First-principles data

Ni | PBE | density of electronic states g(E) within roughly 0.4 eV on either side of the Fermi level 1.535 states/eV per atom | maximum spin magnetic moment on a single atom 0.657 Bohr magnetons [measured: ordered moment = 0.62 μB (for Ni, neutron scattering)]
InMo6As (Pm-3), neutral interstitial H, calculated in a cell of 32 atoms | optB88-vdW | density of electronic states g(E) within roughly 0.4 eV on either side of the Fermi level 0.548 states/eV per atom